DFT results

[r2SCAN50] Hf3PtS2Se6 in P2/m, no. 10, uniaxially strained by +1% along [010]: calculated VBM–CBM gap = 3.1 eV
[HSE06+D3] C9H8BrNO2 in P-1, no. 2, P = 6 GPa: lattice constant a = 6.469 Å, b lattice parameter = 6.222 Å, lattice parameter c = 9.279 Å, volumetric mass density = 2.298 g/cm3, average nearest-neighbour interatomic distance = 1.179 Å, shortest H nearest-neighbour distance = 1.073 Å [experiment: C9H8BrNO2 (P-1): a = 6.979, b = 7.412, c = 9.766 Å (single crystal, 296 K, single-crystal X-ray diffraction, on the paper's own axes)]
[r²SCAN] Mo3Si4C7 in R3m, at 7.5 GPa (remark: doubtful: the average over energy may be far from the value at the Fermi level itself, and can even change the other way): mean density of states in a window of roughly ±0.4 eV centred on EF = 0.336 states/eV per atom
[AM05] LaPdMnGe2 in I-4m2, no. 119, spin spiral, turn angle 120° (remark: doubtful): energy difference ΔE with respect to the FM-initialised solution = 19.21 meV per Mn atom
[HSE06+D3(BJ)] Ga2Al3B3As8 in P-6m2, no. 187: calculated VBM–CBM gap = 0.0 eV
[rev-vdW-DF2] HfSn3S4Se2Te2 in Cm, no. 8, (001) biaxial strain, ε = -1.6%: volume = 26 Å³/atom
[EV93] GeI2 in P63mc, no. 186, in the GeAt2 lattice: electron effective mass = 0.37 m0
[PBE+U] LuMn6FeO12 in C2/m, no. 12: largest local magnetic moment (spin contribution) = 4.050 μB